[DFT-PBE] Al8P7As [Pmm2], -1% uniaxial strain along [010]: directionally averaged hole effective mass (harmonic mean) = 0.336 m₀, elastic strain energy = 0.852 meV atom⁻¹, uniaxial normal stress (compression negative) = -1.247 GPa
[PET-OMAD-S (machine-learned potential)] CuZr [#8], under biaxial strain of +0.5% in the (001) plane: V/N = 17 Å^3/atom
[DFT-PBEsol] La4C2N5 [#12]: mean C-site bond distance (CN = 2) = 1.420 angstrom
[PBE+D3(BJ)] GaAlPSb [#25] (remark: doubtful: the gap is so narrow that the bands may be inverted): CBM effective mass = 0.15 m₀
[DFT (LDA)] Sn4SiGe5 [Imm2] (remark: doubtful): D(E) averaged from about 0.2 eV below to about 0.2 eV above EF = 0.081 states/eV per atom
[DFT-r2SCAN] V4Al6O15 [#1]: maximum spin magnetic moment on a single atom = 1.830 μB
[DFT-PBE] In8SeSTe6 [Cmm2], +1.5% uniaxial strain along [010]: cell length a = 7.119 angstrom, cell length b = 12.26 angstrom, lattice constant c = 12.05 angstrom, mass density = 5.666 g cm⁻³, average nearest-neighbor distance = 2.929 angstrom, smallest first-neighbour distance of tellurium = 2.854 angstrom
[DFT-PBEsol] Sr4MgTi3O10 [#119]: formation energy per atom = -2.9 eV/atom
[DFT-PBE] Mo6Co4Ni2B [#227]: cell length a = 10.90 angstrom
[PET-OMAD-S (machine-learned potential)] CsRbClI [#160]: K0 = 12 GPa
[DFT-r2SCAN] Co3Zn2O8 [#186], under biaxial strain of -0.5% in the (0001) plane: magnetic moment = 0.2 μB per atom
[DFT (LDA)] inverse perovskite Ca3PbO: longitudinal wave velocity of the polycrystalline aggregate = 4.988 km/s, aggregate shear-wave velocity VS = 3.120 km/s, Debye temperature ΘD from the average sound velocity = 369.3 K
[DFT-PBE] LiCuFBr [R3m]: CBM effective mass = 0.36 m₀
[DFT-PBE] Sr2InVS6 [#25] (remark: doubtful: it includes the strain energy of another functional's geometry): formation energy per atom = -1.1 eV/atom
[r2SCAN+rVV10] InAlO3 [#161]: CBM effective mass = 0.31 m₀
[DFT-r2SCAN] WS2 (tungsten disulfide), 2D sheet: EA = 4.0 eV
[DFT (LDA)] NbTi3O8 [#12], under uniaxial strain of +2.4% in the [100] direction: maximum spin magnetic moment on a single atom = 0.000 μB
[SevenNet-l3i5+D3(BJ) (machine-learned potential)] TiSn2S3Se3 [#156], under uniaxial strain of -0.8% in the [1-100] direction: V/N = 23 Å^3/atom
[DFT-PBE] FeIrNi2 [#25]: magnetic moment = 1.1 μB per atom
[DFT-PBEsol] FePt (iron platinum) [#221] (remark: not the ground state): formation energy per atom = 0.0 eV/atom [experimental value: FePt (P4/mmm): formation enthalpy -45.9 kJ/mol (give or take 0.02)]
[DFT-r2SCAN] Ta2F [#69]: V/N = 16 Å^3/atom
[r2SCAN+D3(BJ)] In8TeSSe6 [#160]: directionally averaged hole effective mass (harmonic mean) = 0.207 m₀
[DFT-PBEsol] LiAgS2 [Pnnm] (remark: doubtful): directionally averaged hole effective mass (harmonic mean) = 1.857 m₀
[DFT-PBEsol] CuPt-ordered GaP0.5As0.5: cell length a = 3.922 angstrom, lattice constant c = 19.23 angstrom, mass density = 4.771 g cm⁻³, average nearest-neighbor distance = 2.379 angstrom